Within DFT-LDA, a neutral vacancy on the gallium sublattice (V_Ga) in β-NiGa (32-atom supercell) is found to have a near-Fermi-level density of states (DOS, window half-width ≈ 0.4 eV) of 0.508 states/eV per atom. Within DFT (PBE), silicon replacing arsenic (Si_As) (site 2 of 3) in Ga5P2As3 in Cm, no. 8 (1 out of 9) is found to have a lattice parameter a of 6.908 angstrom, a cell length b of 3.991 angstrom, a c-axis length of 16.44 angstrom, an avg. dopant–NN distance (4 neighbors) of 2.395 angstrom and a volume change per atom of -0.422 %. The (11-20) facet of Cd5STe4 in R3m, no. 160 (thickness t = 6.7 Å) was studied in DFT-LDA, where its theoretical lowest direct bandgap equals 1.409 eV. Within DFT-LDA, the (0 1 0) facet of CdHgZnTe3 (cadmium mercury zinc telluride) in Imm2, no. 44 (thickness t = 4.5 Å) is found to have a theoretical energy band gap of 1.73 eV. Within DFT (PBEsol), Sb substituting for Ge in WGeSi in I4mm (1 in 9) is found to have a substitution energy of 1.53 eV. The (11-20) facet of ScInN2 (scandium indium nitride) in R-3m, no. 166 (thickness t = 9.9 Å) was studied in DFT (PBE), where its surface formation energy equals 1.90 J/m². A neutral vacancy on the iridium sublattice (V_Ir) in Ir-Cu compound IrCu in P-6m2, no. 187 (36-atom supercell, Ir-rich conditions) was studied in DFT (PBEsol), where its ΔE_f equals 1.70 eV. Within PW91, CsKY2Cd2N4 in I-42m is found to have a max. Γ phonon freq. (computed cell) of 516.3 cm⁻¹ and an energy relative to the composition-weighted average of CsYCdN2 and KYCdN2 in their P-4m2 forms of 4.423 meV atom⁻¹. The (100) surface of Pt2GeSi in Pmn21 (7.2 Å film) was studied in DFT (PBEsol), where its surface formation energy equals 1.53 J/m². Within RPBE, WPN in P3m1, no. 156 is found to have a volume per atom of 12.6 Å^3/atom. Ta3Al2SiC5 in P1, no. 1 was studied in RPBE, where its near-Fermi-level density of states (DOS, window half-width ≈ 0.4 eV) equals 0.339 states/eV per atom. The (0 1 0) facet of PdNiSi2 (palladium nickel silicide) in Pmc21, no. 26 (thickness t = 17.5 Å) was studied in DFT (PBEsol), where its near-Fermi-level density of states (DOS, window half-width ≈ 0.2 eV) equals 0.412 states/eV per atom. The (10-10) surface of hexagonal NiSe in P63/mmc (6.3 Å film) was studied in DFT-LDA (remark: doubtful), where its near-Fermi-level density of states (DOS, window half-width ≈ 0.2 eV) equals 0.772 states/eV per atom. CdHgSSe in R3m, no. 160 was studied in DFT (PBEsol), where its theoretical E_LUMO − E_HOMO equals 0.000 eV. Hf4TeSe6S in P3m1, no. 156 was studied in DFT (PBE) (remark: doubtful: it includes the strain energy of another functional's geometry), where its energy relative to the composition-weighted average of Hf2Se3S and Hf2TeSe3 in their P-3m1 forms equals -2.588 meV atom⁻¹. Within r2SCAN meta-GGA, a neutral vacancy on the boron sublattice (V_B) (3-fold site) in B2NP in P3m1, no. 156 (36-atom supercell) is found to have an average nearest-neighbor outward relaxation at the defect site of 0.379 angstrom and a largest host-atom relaxation distance of 0.381 angstrom. Within DFT (PBEsol), the (10-10) facet of ScNbInC (scandium niobium indium carbide) in P63mc, no. 186 (thickness t = 11.3 Å) is found to have an electron work function of 2.77 eV. Within DFT (PBE), silicon replacing gallium (Si_Ga) in a sheet of gallium monoselenide (1 out of 18) (remark: doubtful) is found to have a total spin moment m_s of the cell of 0.427 μ_B and a largest on-site spin moment of 0.020 μ_B. Si substituting for B in a sheet of BN (11.1% Si) was studied in DFT (PBEsol) (remark: doubtful), where its electron affinity χ equals 3.09 eV. The (0001) facet of calcium metastannate in R-3, no. 148 (thickness t = 10.2 Å) was studied in DFT (PBEsol), where its theoretical energy band gap equals 3.03 eV. Measurements on bulk CaSnO3 (R-3) find a band gap of 4.4 eV (powder, optical absorption). Se substituting for S (next to 5 Zr) in HfZr3Si4S4 in I4mm (1 in 8) was studied in HSEsol, where its theoretical E_LUMO − E_HOMO equals 0.000 eV. Within DFT (PBEsol), NbCrN2 (niobium chromium nitride) in P3m1, no. 156 is found to have a near-Fermi-level density of states (DOS, window half-width ≈ 0.4 eV) of 0.585 states/eV per atom, a spin polarization near E_F of -11.62 % and a largest on-site spin moment of 1.142 μ_B. WMo3SeSTe6 in Pm, no. 6 was studied in DFT-LDA (remark: doubtful), where its average electron effective mass equals 0.50 m_0. The neutral lithium interstitial (Li_i) in MgCu2GeTe4 in I-4, no. 82 (relative to the pure elements, supercell of 32 atoms) was studied in DFT (PBE) (remark: doubtful: it includes the strain energy of another functional's geometry), where its ΔE_f equals -0.68 eV. Within optB88-vdW, the (010) surface of Ga2AlNAs2 in Imm2 (5.7 Å film) (remark: doubtful: it includes the strain energy of another functional's geometry) is found to have a surface formation energy of 0.82 J/m². Within DFT (PBE), a neutral vacancy on the gallium sublattice (V_Ga) in Li-Ru-Ga compound LiRuGa4 in P4/mmm, no. 123 (24-atom supercell) is found to have a near-Fermi-level density of states (DOS, window half-width ≈ 0.4 eV) of 0.373 states/eV per atom. The neutral copper interstitial (Cu_i) in Sn2GeSSe5 in P1, no. 1 (relative to the pure elements, supercell of 36 atoms) was studied in PBE+D3(BJ), where its ΔE_f equals -0.08 eV. Within DFT (PBEsol), indium replacing germanium (In_Ge) in GeSiO4 in I41md, no. 109 (1 out of 6) is found to have a theoretical largest eigenvalue gap in the neighborhood of the Fermi level of 2.914 eV and a theoretical E_LUMO − E_HOMO of 0.000 eV. A sheet of ReSTe in P63mc (2 layers) was studied in DFT (PBE), where its near-Fermi-level density of states (DOS, window half-width ≈ 0.2 eV) equals 0.802 states/eV per atom. Within DFT (PBE), AlInN2 (aluminum indium nitride) in Cm, no. 8 is found to have an energy relative to the composition-weighted average of InN and AlN in their P63mc forms of 28.03 meV atom⁻¹. Within r2SCAN meta-GGA, the (1 0 0) facet of ZrGeTe in P4/nmm, no. 129 (thickness t = 7.7 Å) is found to have an electron affinity χ of 4.37 eV. A neutral vacancy on the tin sublattice (V_Sn) (site 1 of 4) in Sn2SiGe3 in P3m1, no. 156 (relative to the pure elements, supercell of 36 atoms) was studied in MACE-MPA-0 (machine-learned potential), where its ΔE_f equals 1.82 eV.